We ran LAK on AgBi<sub>3</sub>O<sub>6</sub> in P2/m, no. 10 and found that its computed minimum direct energy gap is 0.979 eV.
When TiSi<sub>3</sub>C<sub>4</sub> in Amm2, no. 38 (-1% biaxial strain parallel to (001)) is calculated with GLLB-SC, the computed minimum direct energy gap is 2.670 eV.
When ScInAl<sub>2</sub>N<sub>4</sub> in R-3m, no. 166 is calculated with v2-sregTM, the computed minimum direct energy gap is 2.511 eV.
When CaAgSb in F-43m, no. 216 is calculated with HSE06, the computed minimum direct energy gap is 0.788 eV and the directionally averaged hole effective mass (harmonic mean) is 0.096 mₑ. Experimentally, CaAgSb (Pnma) has a hole mass of 0.5 m_e (polycrystal, 323 K, Seebeck and Hall data).
When BiSI in P21/m is calculated with r2SCAN+rVV10, the computed minimum direct energy gap is 2.037 eV. Experiment gives BiSI (Pnma) a smallest direct gap of 1.63 eV (room-temperature photoluminescence peak).
We ran PBE0 on Ca3SeTe2 in P-3m1 and found that its computed minimum direct energy gap is 3.966 eV.
We ran LC-ωPBE on SrCdH<sub>2</sub>O<sub>2</sub>F<sub>2</sub> in Pm, no. 6 (using the CaCdH<sub>2</sub>O<sub>2</sub>F<sub>2</sub> cell parameters) and found that its computed minimum direct energy gap is 10.82 eV.
We ran HSE06 on Ga<sub>3</sub>AlAs<sub>2</sub>Sb<sub>2</sub> in Pmm2, no. 25 (-0.8% biaxial strain parallel to (100)) and found that its computed minimum direct energy gap is 0.824 eV, its strain-induced change in total energy is 1.426 meV per atom and its avg. in-plane stress (+ = tension) is -1.111 GPa.
When TiSe<sub>2</sub> in P2<sub>1</sub>/c, no. 14 is calculated with HSE06, the computed minimum direct energy gap is 0.791 eV. Experiment gives TiSe2 (P-3c1) a band gap of 0.11 eV (film, 2 layers, 10 K, ARPES).
When LaYTa2O8 in P2 is calculated with HSE06, the computed minimum direct energy gap is 5.883 eV.
We ran DD-RSH-CAM on Al<sub>7</sub>As<sub>2</sub>Sb<sub>5</sub> in R3m, no. 160 and found that its computed minimum direct energy gap is 1.048 eV.
When CdO in R3m, no. 160 (under uniaxial strain of +2% in the [0001] direction, other dimensions fixed) is calculated with HSE06, the computed minimum direct energy gap is 1.050 eV, the strain-induced change in total energy is 2.739 meV per atom and the uniaxial normal stress (compression negative) is 2.703 GPa. When unstrained CdO (Fm-3m) is measured, the smallest direct gap is 2.28 eV (100 K, thermoreflectance).
When Cd<sub>3</sub>ZnS<sub>2</sub>Se<sub>2</sub> in R3m, no. 160 is calculated with LDA, the computed minimum direct energy gap is 0.653 eV.
We ran HSE12+SOC on InGa<sub>3</sub>PSb<sub>3</sub> in P3m1, no. 156 (+2% [0001] uniaxial strain) and found that its computed minimum direct energy gap is 0.262 eV, its strain-induced change in total energy is 4.103 meV per atom and its uniaxial normal stress (compression negative) is 2.324 GPa.
When CaGeF<sub>6</sub> in R-3m, no. 166 is calculated with HSE06, the computed minimum direct energy gap is 8.179 eV.
We ran GGA-PBEsol on Lu<sub>2</sub>Al<sub>2</sub>GaN<sub>5</sub> in R-3m, no. 166 (-1.2% [1-100] uniaxial strain) and found that its computed minimum direct energy gap is 1.787 eV.